Computed values

compound; symmetry; case; theory; computed lowest direct bandgap [eV]; lab value
tetragonal ordered AlAs0.5Sb0.5; P-4m2; -; PBE; 0.737; -
cubic sodium sulphide; -; (001)-plane biaxial strain: -1%; GW (G0W0 from PBE); 4.261; -
frankdicksonite (barium fluoride); -; -; PBEsol; 6.951; smallest direct gap = 11.0 eV (far-UV reflectance)
rhombohedral C1 N1 Na1 O1; R3m; ε_biax = +2.4% in the (0001) plane, all other strains zero; PBEsol; 4.524; -
hexagonal ordered Mg0.5Zn0.5O; P-6m2; (0001)-plane biaxial strain: -3%; HSE06@PBE; 3.928; Mg0.5Zn0.5O (alloy, P63mc): band gap = 4.5 eV (film)
LiCaF3; Pm-3m; -; HSE06; 9.496; -
KNa2Sb; Fm-3m; at 6 GPa; LDA; 1.804; KNa2Sb (Fm-3m) at ambient pressure: band gap = 1.0 eV
sinoite (disilicon dinitride oxide); -; pressure: 3 GPa; PBEsol; 5.142; -
InGa2AlP4; I-42m; -; HSE06@PBE; 2.305; -
α-cesium chloride; -; -; PW91; 5.394; band gap = 8.2 eV
trigonal Al2 Ga1 P2 Sb1; P3m1; -; HSE06@PBE; 1.290; -
rocksalt calcium sulfide; -; +1.2% strain applied along the [001] axis; HSE06@PBE; 4.401; unstrained CaS (Fm-3m): smallest direct gap = 5.3 eV
trigonal Al2 O7 Rb2 Sb2; P-3m1; -; HSE06; 4.790; -
rhombohedral C1 Cd1 S3; R-3c; -; PBE; 1.385; -
antifluorite lithium telluride; Fm-3m; -1.2% strain applied along the [111] axis; HSE06; 3.929; -
zincblende zinc sulphide; -; pressure: 4.5 GPa; PBEsol; 2.312; ZnS (sphalerite, F-43m): band gap = 3.8 eV (p-type)
rhombohedral As1 B1 Ga1 Sb1; R3m; (0001)-plane biaxial strain: +0.8%; LDA; 0.802; -
tetragonal Al1 As2 B1; P-4m2; (001)-plane biaxial strain: +2%; GW (G0W0 from PBE); 1.231; -
rhombohedral germanium carbide (GeC); R-3m; +2% strain applied along the [1-100] axis; GFN1-xTB (tight binding); 1.171; -
wurtzite Si0.5Ge0.5; -; -; LDA+SOC; 0.303; -
trigonal Al1 N3 Sc1 Y1; P3m1; -; PBE0; 3.310; -
tetragonal Al1 In2 P2 Sb1; I-4m2; at the lattice parameters of In2AlAs2Sb; r2SCAN; 0.467; -
AlYO3; P3m1; -; HSE06@PBE; 4.813; -
rocksalt barium sulfide; -; -; B3PW91; 3.825; smallest direct gap = 3.94 eV (NaCl structure, 2 K, at X)